First-principles data

Q: What does HSEsol give for Zr4Ir3Co (space group Pm)?
A: The calculated bandgap is 0.0 eV.

Task: estimate the HSE06 result for Ca2Ni2Zn (space group Immm).
Answer: calculated bandgap 0.0 eV

Task: estimate the rVV10 result for a sheet of Hf3TiS4Se4 (space group Pm) (2 layers).
Answer: calculated bandgap 0.3 eV

Q: What does r²SCAN+SOC give for LaAu2ZnAl (space group I-4m2, #119)?
A: The calculated bandgap is 0.0 eV.

Q: What does PBEsol give for a (100) slab of NdSeF (space group P4/nmm, #129) (t_film = 6.0 Å) (remark: doubtful: the gap is so narrow that the bands may be crossed or inverted)?
A: The calculated bandgap is 0.0 eV.

Q: What does HSE06 give for Al2SiO5 (space group Cmcm, #63)?
A: The calculated bandgap is 7.7 eV.
In experiments on Al2SiO5 (Pnma), the band gap is 9.1 eV (single crystal, XPS valence edge plus core-level electron energy loss onset).

Task: estimate the HSE06 result for a (010) slab of CuCd2InSe4 (space group Cm, #8) (t_film = 10.5 Å).
Answer: calculated bandgap 1.4 eV
As measured, bulk CuCd2InSe4 (alloy, F-43m) has a band gap of 1.05 eV.

Q: What does PBEsol+U give for a (11-20) slab of RbMgCrF6 (space group P312, #149) (t_film = 7.8 Å)?
A: The calculated bandgap is 2.6 eV.

Q: What does HSE06 give for a (110) slab of MnP-type platinum monogermanide (t_film = 7.8 Å)?
A: The calculated bandgap is 0.0 eV.
When bulk PtGe (Pnma) is measured, the band gap is 0 eV (a metal, no gap).

Q: What does LDA (VWN) give for a (101) slab of magnesium monosulfide (MgS) (space group P42/mnm, #136) (t_film = 10.5 Å)?
A: The calculated bandgap is 2.9 eV.

Task: estimate the HSE06 result for a (110) slab of AuAgIn (space group I4mm, #107) (t_film = 4.5 Å).
Answer: calculated bandgap 0.0 eV

Q: What does r2SCAN give for a (101) slab of Mn2FeB2 (space group P4/mbm, #127) (t_film = 9.0 Å)?
A: The calculated bandgap is 0.0 eV.

Q: What does r²SCAN+D3(BJ)-ATM give for a (010) slab of orthorhombic silver gallium disulfide (t_film = 4.0 Å)?
A: The calculated bandgap is 2.9 eV.
As measured, AgGaS2 (Pna21) has a band gap of 2.7 eV (nanostructure, 295 K, optical absorption).

Task: estimate the HSE06 result for LaFe2AlO6 (space group Imm2, #44).
Answer: calculated bandgap 2.3 eV

Q: What does HISS give for a (11-20) slab of Zn4SSe3 (space group P3m1, #156) (t_film = 7.9 Å)?
A: The calculated bandgap is 3.7 eV.

Q: What does r2SCAN give for a (001) slab of Au5Ag6Sn (space group Immm, #71) (t_film = 6.1 Å)?
A: The calculated bandgap is 0.0 eV.